First-principles data

Compound  Symmetry  Theory  Computed minimum direct band gap [eV]  lab value
lanthanum(III) fluoride  No. 185  r2SCAN  7.05  LaF3 (P-3c1): band gap = 11.2 eV (at an unstated temperature)
Na3NiH5  No. 63  r2SCAN  1.04  -